First-principles data

DFT (LDA) run on CdHg2Zn2Te5 (#8), (010) face, 4.4-Å-thick slab finished: CBM depth below vacuum = 3.6 eV
r²SCAN+D3(BJ) run on InGaS2 (#31), (100) face, 7.5-Å-thick slab finished: CBM depth below vacuum = 4.4 eV
DFT-PBE run on WMo3S6Se2 (#187), V_Mo⁰ (site 1 of 2), vs. pure elements, 36 atoms/cell (remark: doubtful: it includes the strain energy of another functional's geometry) finished: E_f = 6.5 eV
DFT-PBEsol run on ZnCdIn4O8 (F-43m), neutral Zn interstitial, 28-atom cell, from the pure elements (remark: doubtful) finished: E_f = 2.4 eV
PBE+D3(BJ) run on HfSnS2Se2 (#10), 2D slab, thickness of 2 layers (remark: doubtful) finished: density of states within about 0.2 eV of the Fermi energy = 0.133 states/eV per atom
DFT-PBEsol run on IrInBi (#216), (110) face, 9.1-Å-thick slab finished: E_vac − EF = 4.4 eV
r²SCAN+D3(BJ) run on Sb2Se2Te (#160), Bi_Te, dopant: Bi, 25% finished: cell parameter a = 4.106 Å, lattice constant c = 29.15 Å, mean distance between the dopant and its 3 nearest neighbours = 2.990 Å, relative change in volume per atom = -1.453 %
DFT-PBE run on HfVO4 (#65), v_O⁰ (next to 2 Hf and 1 V), periodic cell with 24 atoms finished: density of states within about 0.4 eV of the Fermi energy = 0.482 states/eV per atom, electron spin polarization in an energy window around EF = 99.44 %, M_tot per cell = 6 μ_B
DFT-HSE06 run on rutile TiO2, (101) face, 12.5-Å-thick slab finished: E_vac − E_VBM = 7.6 eV [experimental value: TiO2 (P42/mnm): ionisation energy = 7.67 eV (single crystal, (110) face, UPS work function plus XPS valence-band edge)]
r²SCAN+rVV10 run on WMo3Te4SSe3 (#6) finished: S–neighbour distance averaged over the 3 closest atoms = 2.419 Å, Te–neighbour distance averaged over the 3 closest atoms = 2.721 Å
DFT-PBEsol run on thortveitite-type Cd2As2O7 (#12) (remark: doubtful: it includes the strain energy of another functional's geometry) finished: formation enthalpy = -1.3 eV/atom
MACE-MPA-0 (machine-learned potential) run on Cd2Hg3ZnTe6 (#8), (010) face, 6.7-Å-thick slab finished: surface energy per unit area = 0.1 J m-2
r²SCAN+rVV10 run on δ-NbNi3, (100) face, 6.3-Å-thick slab (remark: doubtful: it includes the strain energy of another functional's geometry) finished: surface energy per unit area = 2.6 J m-2
DFT-PBEsol run on NaCl-type LiI finished: cell volume per atom = 26 Å^3/atom [experimental value: volume = 27.00 Å³/atom (diffraction)]
SevenNet-0+D3(BJ) (machine-learned potential) run on GeSiO4 (#65), Cl_O (next to 1 Ge and 2 Si), on 1 of 16 sublattice sites finished: substitution energy = 4.9 eV
HSE03 run on Zn5S2Se2Te (#44), (100) face, 8.0-Å-thick slab finished: E_vac − E_VBM = 5.6 eV
DFT-PBEsol run on Sc2TiSiO7 (Cm) finished: theoretical lowest direct band-gap energy E_dir = 4.192 eV
DFT (LDA) run on GeSc2Se2Te2 (#44), (100) face, 8.3-Å-thick slab finished: E_vac − E_VBM = 4.7 eV
DFT-PBEsol run on GeSiCSn (#160), (11-20) face, 3.8-Å-thick slab (remark: doubtful: it includes the strain energy of another functional's geometry) finished: surface energy per unit area = 0.9 J m-2
DFT (LDA) run on Sc2BC2 (#139), Ti_Sc, on 1 of 10 sublattice sites finished: density of states within about 0.4 eV of the Fermi energy = 0.356 states/eV per atom
DFT-PBE run on HgCd2SeTe2 (#119), (100) face, 9.2-Å-thick slab finished: CBM depth below vacuum = 4.3 eV
MACE-MPA-0+D3(BJ) (machine-learned potential) run on HfGe2TiO8 (#82) finished: K0 = 214 GPa
DFT (LDA) run on Ni2MnIn (#225), (110) face, 8.6-Å-thick slab finished: magnetic moment per atom = 1.0 Bohr magnetons per atom
optB88-vdW run on WMoS2Se2 (#8), 2D slab, thickness of 2 layers (remark: doubtful) finished: E_vac − E_VBM = 5.4 eV
WC run on TiSi (#65), Ge_Si, 25% Ge-doped, under +1.2% (100) epitaxial strain finished: density of states within about 0.4 eV of the Fermi energy = 0.600 states/eV per atom
PET-OMat-S (machine-learned potential) run on wurtzite ZnSe, C_i⁰, Zn-rich limit, 36-atom supercell finished: E_f = 5.0 eV
GLLB-SC run on Zn2SSe (#160), (11-20) face, 3.9-Å-thick slab finished: theoretical lowest direct band-gap energy E_dir = 4.618 eV
DFT-PBEsol run on SrBr2 (Pnma), (100) surface, 11.5 Å film finished: theoretical lowest direct band-gap energy E_dir = 4.194 eV
DFT-PBEsol run on Fe3Al (#225) finished: cell volume per atom = 11 Å^3/atom
PET-OMat-S (machine-learned potential) run on Li3Sb (#225), (110) face, 4.6-Å-thick slab finished: surface energy per unit area = 0.5 J m-2
PW91 run on TaTiSi2 (#65), (100) face, 7.1-Å-thick slab (remark: doubtful) finished: density of states within about 0.2 eV of the Fermi energy = 0.718 states/eV per atom
DFT-r2SCAN run on Al3NPAs (#156), (11-20) face, 7.3-Å-thick slab finished: E_vac − E_VBM = 5.5 eV